First-principles data

ordered Ga0.5Al0.5N (P3m1) by GGA-PBEsol => theoretical smallest direct gap 2.716 eV
geikielite (magnesium titanate) by GGA-PBEsol (remark: without LO-TO splitting) => maximum zone-center phonon frequency (no LO-TO splitting) 702 cm-1 [experimental value: highest zone-centre phonon = 714 cm⁻¹ (powder, 293 K, Raman spectroscopy)]
barium gallium tantalum oxide Ba4GaTaO8 (C2/m) by MACE-MPA-0 (machine-learned potential) => min. optical phonon freq. at Γ (imag. as negative) 70.23 cm-1
thallium lead bromide TlPbBr3 (Pm-3m) by MACE-MPA-0 (machine-learned potential) => cell volume per atom 43 Å^3/atom
HfZr2CN2 (P3m1) by PET-OMAD-S (machine-learned potential) => formation energy from the elements -1.7 eV/atom
indium gallium aluminum oxide InGaAl2O6 (R3), -0.8% uniaxial strain along [0001] by WC => theoretical bandgap 2.9 eV
Cr2SbTe (P-6m2), -2.4% biaxial strain in the (0001) plane by AM05 => theoretical bandgap 0.0 eV
beta-tin telluride, +2.25% biaxial strain in the (0001) plane, other dimensions held by PET-OMat-S (machine-learned potential) => strain energy per atom 5.867 meV per atom, average in-plane stress (tensile positive) 1.403 GPa
Al2B4N5P (P3m1), at 6 GPa by rev-vdW-DF2 => theoretical bandgap 0.0 eV
TiMoRh3Co3 intermetallic (P4mm) by PET-OMat-S (machine-learned potential) => min. optical phonon freq. at Γ (imag. as negative) 139.7 cm-1
RbTlBr4 (P21/c) by GGA-PBEsol (remark: without LO-TO splitting) => maximum zone-center phonon frequency (no LO-TO splitting) 176 cm-1
ScN (Fm-3m), on the lattice of TiN by SevenNet-l3i5 (machine-learned potential) => VRH shear modulus G 214.6 GPa, modulus of elasticity (Hill average) 550.6 GPa, C11 844.4 GPa, C12 212.4 GPa, C44 164.8 GPa, ν_VRH 0.283
manganese tin tantalum oxide MnSnTa2O8 (C2/m), +2.4% biaxial strain in the (100) plane by PW91 => largest local magnetic moment (spin contribution) 4.260 μ_B
cubic perovskite potassium calcium chloride by LAK => formation energy from the elements -2.6 eV/atom [experimental value: KCaCl3 (orthorhombic, Pnma): formation enthalpy = -1244.3 kJ/mol (298 K)]
Ba2CaOsO6 (Fm-3m) by GGA-PBE => DOS near EF (about ±0.2 eV) 0.472 states/eV per atom, spin polarization near the Fermi level 86.75 %, largest local magnetic moment (spin contribution) 0.841 μ_B
GaAlP2 (Ima2) by PET-MAD-S 1.6 (machine-learned potential) => cell volume per atom 20 Å^3/atom